CdHgSTe (R3m), neutral vacant Hg site (Va_Hg), 28-atom cell, chemical potentials of the pure elements by PBE+D3(BJ) (remark: doubtful: it includes the strain energy of another functional's geometry) → energy of formation 1.99 eV
(001) B1 rubidium chloride surface, 16.4 Å thick film by MS2 → computed smallest valence-to-conduction band gap at the same k-point 5.429 eV [experiment: bulk RbCl (Fm-3m): band gap 8.3 eV]
IrCu3Al8 (C222) by GGA-PBE → electronic density of states near the Fermi level (within about 0.4 eV) 0.379 states/eV per atom
HgZnSeTe (P3m1) by PET-OMAD-S+D3(BJ) (machine-learned potential) → volume per atom 27.3 Å^3/atom
(110) ordered Sn0.5Si0.25Ge0.25 surface (Imm2), 4.1-Å-thick slab passivated with hydrogen by WC → computed smallest valence-to-conduction band gap at the same k-point 2.396 eV
(001) trirutile-type magnesium tantalate surface, 9.2 Å thick film by PBE0@PBE → computed smallest valence-to-conduction band gap at the same k-point 5.304 eV [experiment: MgTa2O6 (P42/mnm): optical gap 4.28 eV (at an unstated temperature, from the absorption edge in transmission, on a single crystal)]
B3InP2As2 (P1) by GGA-PBEsol (remark: doubtful: the average over energy may be far from the value at the Fermi level itself, and can even change the other way) → electronic density of states near the Fermi level (within about 0.4 eV) 0.127 states/eV per atom
ordered In0.5Ga0.5Se (P-3m1), sheet, 1L by PBE+D3(BJ) (remark: doubtful) → ionization energy 5.83 eV